First-principles data

MACE-MPA-0 (machine-learned potential) predicts that cubic Al1 Ni1 Sc1 Zn1 in F-43m, #216 has a volume of 15.0 Å³ per atom.
HSE06 hybrid DFT gives tetragonal B2 C1 Se1 in I-42d, #122 a theoretical band gap of 1.59 eV.
SevenNet-l3i5 (machine-learned potential) predicts that Ag4SnSb in P4mm (remark: without LO-TO splitting) has a top optical phonon of 120 cm⁻¹.
PET-MAD-S 1.6 (machine-learned potential) gives tetragonal Ba1 Mo1 Se4 in I41/a, #88 (remark: without LO-TO splitting) a top optical phonon of 360 cm⁻¹.
SevenNet-0 (machine-learned potential) gives trigonal Al1 Ni4 Zn1 Zr2 in P-3m1, #164 a volume of 14.8 Å³ per atom.
HISS+SOC predicts that BaPbTaNbO6 in F-43m has a density of states within about 0.2 eV of the Fermi level of 0.407 states/eV per atom.
DFT (PBEsol) predicts that VFe2C in Pna21 has a lattice constant a of 5.011 Å, a lattice constant b of 4.462 Å, a lattice constant c of 6.622 Å, a density of 7.833 g/cm³, a mean distance to the nearest neighbour of 1.979 Å and a shortest distance from C to its first shell of neighbours of 1.927 Å.
HSE06 hybrid DFT gives rhombohedral B4 Fe3 O12 Y1 in R32, #155 (under 16 GPa) a lattice constant a of 9.395 Å, a lattice constant c of 7.214 Å, a density of 4.441 g/cm³, a mean distance to the nearest neighbour of 1.485 Å and a mean distance from the Fe site to its 6 nearest neighbours of 1.957 Å.
DFT-LDA predicts that Mg5NiIn in P4/mmm (+1.5% biaxial strain in the (001) plane) has a density of states within about 0.2 eV of the Fermi level of 0.400 states/eV per atom.
DFT (PBEsol) predicts that tetragonal Co2 Fe1 Ga4 in I4/mmm, #139 (-1.2% (001) biaxial strain) (remark: doubtful) has a lattice constant c of 5.782 Å.
r2SCAN meta-GGA gives tetragonal Au6 Ni1 Ta1 in P4/mmm, #123 a density of states within about 0.4 eV of the Fermi level of 1.020 states/eV per atom.
HSE06 hybrid DFT predicts that trigonal Ag1 Au1 Bi1 Ni1 in P3m1, #156 (remark: without LO-TO splitting) has a top optical phonon of 207 cm⁻¹.
r2SCAN+D3(BJ) predicts that monoclinic C10H10Cl4N2Zn in P21/c, #14 has a volume of 12.2 Å³ per atom. As measured, it has a volume of 12.59 Å³/atom (173 K, diffraction).
r2SCAN meta-GGA predicts that monoclinic Cd1 O2 Sn1 in P21/m, #11 has a hole mass (harmonic mean over directions) of 0.872 m_e.
DFT-LDA gives tetragonal Bi8 Pd1 Rh2 Zn1 in I4/mmm, #139 a theoretical band gap of 0.00 eV.
r2SCAN meta-GGA predicts that hexagonal C2 Ge1 Se1 Ti4 in P-6m2, #187 (at the lattice parameters of Ti4SnC2Se) has a mean distance to the nearest neighbour of 2.322 Å and a mean distance from the Ge site to its 12 nearest neighbours of 3.035 Å.